Simulation summary

r2SCAN gives V substituting for Zr in Zr3TiSe8 [R-3m] (1 in 6) (remark: doubtful: the moment doesn't fit the electron count, so bands are partly filled on this k-mesh) a total magnetic moment per cell of 1.187 μ_B and a largest local spin magnetic moment μ_spin of 1.458 μ_B.
HSE06+D3 predicts that Sb4As2TeS3 [Cm] has a computed VBM–CBM gap of 0.58 eV.
HSE06 predicts that a (100) slab of BaY₂NiO₅ [Immm] (film thickness 3.7 Å) (remark: not the ground state) has a surface energy γ of 1.03 J m-2.
TM gives the (100) surface of AuAg2In [I4/mmm] (4.1 Å film) a computed VBM–CBM gap of 0.00 eV.
r2SCAN gives Zr₄N₄TeSe [C2/m] a mass density of 6.484 g/cm^3, an average nearest-neighbor distance of 2.322 Å, a length of lattice vector a of 28.05 Å, a lattice parameter b of 3.684 Å, a c-axis length of 6.385 Å and an angle β between the conventional lattice vectors a and c of 103.1 °.
HSE06 gives the (110) surface of Cu2HfS3 [C2/m] (3.6 Å film) a computed VBM–CBM gap of 2.22 eV.
r2SCAN+SOC gives RuRh [P3̄m1] a N(E) within ~0.2 eV of EF of 0.996 states/eV per atom and a Fermi velocity averaged over the Fermi surface of 4.602 10⁵ m/s.
r2SCAN predicts that a neutral Co_{Mn} center in MnRhCoZn [F4̄3m] (simulation box of 32 atoms) has an average outward movement of the atoms coordinating the defect site of -0.079 Å and a greatest distance moved by any host atom of 0.091 Å.
revTPSS gives a (112̄0) slab of LiBC [P6₃/mmc] (film thickness 4.1 Å) (remark: doubtful: it includes the strain energy of another functional's geometry) a surface energy γ of 3.00 J m-2.
SCAN+rVV10 gives the (010) surface of Ba2SeTe [Pmmn] (13.5 Å film) (remark: doubtful: it includes the strain energy of another functional's geometry) a surface energy γ of 0.37 J m-2.
LDA predicts that a (112̄0) slab of Co₅Pd₃ [P3m1] (film thickness 6.5 Å) (remark: doubtful: it includes the strain energy of another functional's geometry) has a surface energy γ of 2.66 J m-2.
HSE06 predicts that a (100) slab of GdTe₂ [P4/nmm] (film thickness 6.6 Å) (remark: doubtful) has a N(E) within ~0.2 eV of EF of 0.322 states/eV per atom.
HSE06 predicts that Ti substituting for Sn in chalcopyrite ZnSnAs2 [I-42d] (10% Ti) has a length of lattice vector a of 5.870 Å, a c-axis length of 11.75 Å, an average of the 4 shortest interatomic distances from the doping site of 2.483 Å and a relative change in mean atomic volume of -0.837 %.
HSE06 predicts that wurtz-stannite Cu₂HgSiS₄ has a length of lattice vector a of 7.634 Å, a lattice parameter b of 6.512 Å, a c-axis length of 6.289 Å, a mass density of 5.142 g/cm^3, an average nearest-neighbor distance of 2.235 Å and a S–neighbour distance averaged over the 4 closest atoms of 2.343 Å. Experiment gives it a = 7.592, b = 6.484, c = 6.269 Å (cell quoted from ICSD entry 627928, on the paper's own axes) and a density of 5.218 g/cm³ (wurtz-stannite, 300 K, X-ray).
PBEsol gives a (101̄0) slab of 2H-CuAlO₂ (film thickness 7.4 Å) a surface energy γ of 1.08 J m-2.
r2SCAN predicts that InAl₂Ga₂P₃As₂ [Cm] has a hole effective mass (harmonic mean over directions) of 0.251 m_0 and a ΔH_mix relative to InAl₄P₃As₂ (Imm2) and InGa₄P₃As₂ (Imm2) of 2.485 meV atom⁻¹.
HSE12s predicts that a neutral Cᵢ center in MgB₂C₂ [Pnnm] (simulation box of 60 atoms) has a computed largest energy gap near the Fermi level of 0.776 eV, a computed energy of the lowest unoccupied state relative to the highest occupied state of 0.563 eV, a total magnetic moment per cell of 2 μ_B and a largest local spin magnetic moment μ_spin of 0.303 μ_B.
r2SCAN gives a nanosheet of Sb₃AsS₆ (remark: doubtful) an E_vac − E_VBM of 5.53 eV.
LDA predicts that the (100) surface of Cd2ZnS2Te [Imm2] (8.3 Å film) has a computed minimum direct band gap of 1.340 eV.
r2SCAN predicts that the (100) surface of Ti6O [Cmmm] (8.8 Å film) has a vacuum work function of 4.25 eV.
WC predicts that a (110) slab of Y₂RuCo [Fm3̄m] (film thickness 14.1 Å) has a N(E) within ~0.2 eV of EF of 0.951 states/eV per atom.
LDA gives Ir substituting for Pt in Pt2B [P63/mmc] (1 in 16) a N(E) within ~0.4 eV of EF of 0.506 states/eV per atom.
HSE06 predicts that a (010) slab of BaO₃ [Aea2] (film thickness 10.7 Å) has a computed minimum direct band gap of 4.302 eV.
LDA gives the (110) surface of MgBeSe2 [I-42d] (4.0 Å film) a CBM depth below vacuum of 3.19 eV.